TaRhGa (space group Pnma) / r²SCAN / density of states within about 0.4 eV of the Fermi level: 0.553 states/eV per atom
LiHg2TlTe4 (space group Ama2, #40) / r²SCAN (remark: doubtful: it includes the strain energy of another functional's geometry) / energy relative to the I-42m order: 2.060 meV/atom
GaBN2 (space group P3m1, #156) / LDA / volume: 8.4 Å³ per atom
ordered Mg0.25Zn0.25Hg0.5Te (space group I-42m, #121), +3% biaxial strain in the (001) plane / r²SCAN / calculated smallest direct gap: 0.685 eV
MgLiP (space group P4/nmm, #129) / BEEF-vdW (remark: without LO-TO splitting) / highest zone-center phonon: 480 cm⁻¹
K2TlPO4 (space group Imm2), +1.5% biaxial strain in the (001) plane / DD-RSH-CAM / calculated smallest direct gap: 6.815 eV
C3H5AuClN (space group P21/m, #11) / PET-OMAD-S+D3(BJ) (machine-learned potential) / volume: 11.4 Å³ per atom
tellurium dioxide (space group P42/mbc, #135) / GLLB-SC / calculated smallest direct gap: 5.667 eV; vs expt.: TeO2 (alpha-TeO2 (paratellurite), P41212): smallest direct gap = 3.79 eV (powder, diffuse reflectance spectroscopy)
NbCuTe2 (space group P21/m, #11) / r²SCAN / density of states within about 0.2 eV of the Fermi level: 0.314 states/eV per atom
Ba2SnTiO6 (space group Fm-3m), -4.5% uniaxial strain along [110], other dimensions held / HSE06 / mean distance to the nearest neighbour: 2.110 Å / shortest distance from Sn to its first shell of neighbours: 2.029 Å / longest distance from Sn to its first shell of neighbours: 2.072 Å
Bi3GaS3Te3 (space group Pm), +2.4% biaxial strain in the (001) plane / GW (G0W0@r2SCAN) / calculated smallest direct gap: 1.194 eV / median energy of the optical transitions: 3.493 eV
NaClF (space group I4/mmm) / PBEsol+D3(BJ) / electron effective mass: 1.00 electron masses